With GGA-PBEsol, we obtain for Co6 Ge5 Si1 Zr1 [P6mm] (+3% equibiaxial strain in (0001), other strain components zero) an energy relative to the unstrained cell of 27.56 meV/atom and a mean in-plane stress, positive in tension of 10.97 GPa.
Calculations on ScNbAs2Cl2 [P-6m2] with LAK yield a density of states within about 0.2 eV of the Fermi level of 0.576 states/eV per atom.
With GGA-PBE, we obtain for Al1 As1 Ga2 P2 [P3m1] (lattice parameters set to In₂AlP₂As values) a calculated smallest direct gap of 0.167 eV.
With DFT-LDA, we obtain for Ti5Si3 [P63/mcm] (remark: doubtful: the average over energy may be far from the value at the Fermi level itself, and can even change the other way) a density of states within about 0.4 eV of the Fermi level of 0.733 states/eV per atom.
With PET-OMat-S (machine-learned potential), we obtain for SrRuO3 [I4/mcm] (+1.5% biaxial strain in the (001) plane) a volume of 13 Å³/atom. In the lab, unstrained SrRuO3 (Pnma) shows a volume of 12.08 Å³/atom (diffraction).
Calculations on beta-GaS [P6₃/mmc] with PBE+D3(BJ) yield a calculated smallest direct gap of 1.648 eV. As measured, it has a smallest direct gap of 2.83 eV (single crystal, 298 K, peak position, possibly excitonic, reflection peak).
With GFN1-xTB (tight binding), we obtain for Al4 As1 P3 [R3m] (remark: without LO-TO splitting) a highest zone-center phonon of 423 cm-1.
With GGA-PBEsol, we obtain for alpha-rhombohedral B (uniaxially strained by +3% along [11̄00]) a lattice constant a of 4.982 Å, a lattice constant c of 12.48 Å, a density of 2.453 g/cm³, a mean distance to the nearest neighbour of 1.725 Å, a shortest distance from B to its first shell of neighbours of 1.670 Å and a longest distance from B to its first shell of neighbours of 2.068 Å. Measurements on unstrained B (α-rhombohedral, R-3m) find a = 4.908, c = 12.567 Å (hexagonal cell). Measurements on unstrained B (β-rhombohedral, R-3m) find a density of 2.35 g/cm³ (298 K, 99.5% purity).
Calculations on Ga2 N1 P1 [P3m1] (lattice parameters set to Al₂NP values) with PET-OMat-S (machine-learned potential) yield a lowest optical phonon at the zone centre (negative if imaginary) of 85.87 cm⁻¹.
Calculations on Ge1 Mg1 O6 Sc2 [P2₁/c] (pressure: 5 GPa) with GGA-PBEsol yield a lowest optical phonon at the zone centre (negative if imaginary) of 106.6 cm⁻¹, a mean electronic relative permittivity of 4.593 and a long-wavelength refractive index (mean over directions) of 2.143.
With non-SCC DFTB (tight binding), we obtain for O2 Si1 [C2] (+2% equibiaxial strain in (001), other strain components zero) an energy relative to the unstrained cell of 6.098 meV/atom and a mean in-plane stress, positive in tension of 2.982 GPa.
Calculations on Hf1 O8 Ti1 Zr2 [Cm] with SevenNet-0 (machine-learned potential) yield a volume of 14 Å³/atom.
With LDA (VWN), we obtain for La2GeBr2 [R-3m] (remark: doubtful) a hole mass (harmonic mean over directions) of 0.821 m_e.
Calculations on CaC2-type BaO₂ (-1% isotropic strain within the (110) plane) with GGA-PBE yield a strain normal to the (110) plane of 0.654 %.
With HSE06@PBE, we obtain for Ge2 O5 Zn1 Zr1 [P3m1] a calculated smallest direct gap of 2.088 eV.
Calculations on Br1 I2 Pb1 Rb1 [Pmmm] with GGA-PBEsol (remark: doubtful) yield an electron effective mass of 0.49 m_e.
With DFT-LDA, we obtain for Cu2 Sc1 [I4/mmm] a density of states within about 0.2 eV of the Fermi level of 0.393 states/eV per atom and a mean Fermi velocity of 4.972 10⁵ m/s.
With Stillinger-Weber (force field), we obtain for Hg6 S1 Te5 [P4̄m2] (remark: without LO-TO splitting) a highest zone-center phonon of 320 cm-1.
Calculations on CsCl-type MgLi with PET-OMat-S (machine-learned potential) (remark: without LO-TO splitting) yield a highest zone-center phonon of 319 cm-1.
With r²SCAN, we obtain for a sheet of BiSbSe2Te (-1% biaxial strain in its plane) (remark: without LO-TO splitting) a highest zone-center phonon of 193 cm-1.
Calculations on B1 MgO with GGA-PBEsol yield a volume of 9 Å³/atom. In experiments on it, the volume is 9.34 Å³/atom (diffraction).
With SCAN, we obtain for Al1 In3 P2 Sb2 [R3m] (remark: doubtful: it includes the strain energy of another functional's geometry) a formation energy of -0.2 eV/atom.
With GGA-PBEsol, we obtain for O9 Pb3 Ti2 Zr1 [Pmm2] (-1% isotropic strain within the (001) plane) (remark: doubtful) an electron effective mass of 1.09 m_e.
With rev-vdW-DF2, we obtain for C3 Si2 [Imma] (pressure: 6 GPa) (remark: doubtful: the k-mesh, or the interpolation on it, may be too coarse) a density of states within about 0.2 eV of the Fermi level of 0.230 states/eV per atom.